First-principles data

4Ha-tantalum diselenide, C dopant on a Se site (C_Se) (site 1 of 4), 1 out of 32 by rev-vdW-DF2 (remark: doubtful: the cells may differ in a second way, such as a distortion that only some of them made, so their differences needn't come from the stated change) => DOS near E_F (about ±0.4 eV) 0.567 states/eV per atom
Ir8Rh, slab model of the (100) surface, ~8 Å thick ({110} of the parent cubic lattice), outermost Ir replaced by Au by PBEsol+DMFT => calculated energy band gap 0.0 eV
PdPt3Te7Se (space group P1) by PBEsol => average volume per atom 23 Å3/atom
TaRh2Al (space group P4/mmm), (110) facet, 6.1 Å slab by HSE06 (remark: doubtful) => DOS near E_F (about ±0.2 eV) 0.444 states/eV per atom
dinickel germanide (space group P6_3/mmc), Pt dopant on a Ni site (Pt_Ni) (14-fold site), 1 out of 24 by HSE06 => substitutional energy -0.2 eV
Nb3Si2 (space group P4/mbm), Mn substituting for Si, 1 in 12 by r2SCAN => substitutional energy 1.6 eV
TaSn2 (space group I4/mcm) by PET-OMat-S (machine-learned potential) => average volume per atom 23 Å3/atom [expt.: TaSn2 (Fddd): volume = 22.04 Å³/atom (diffraction)]
RuCoNi (space group I4mm) by r2SCAN => DOS near E_F (about ±0.4 eV) 1.125 states/eV per atom, degree of spin polarisation around E_F -18.82 %, highest spin magnetic moment among all atomic sites 2.009 μB
Y3IrAu2In3 (space group P-62m), (10-10) facet, 13.2 Å slab by PBEsol => surface energy 1.4 J/m²
VW3Se8 (space group Pmm2), neutral vacant W site (Va_W) (site 1 of 3), 24-atom simulation cell, with respect to the elemental phases by PBEsol (remark: doubtful: it includes the strain energy of another functional's geometry) => energy of formation 3.5 eV
Y2Zr2N3 (space group C2/m) by r2SCAN => smallest interatomic separation 2.237 Å
CsCl-type MnPd, Nb dopant on a Pd site (Nb_Pd), 1 out of 16 by PBEsol => DOS near E_F (about ±0.4 eV) 0.736 states/eV per atom, highest spin magnetic moment among all atomic sites 3.808 μB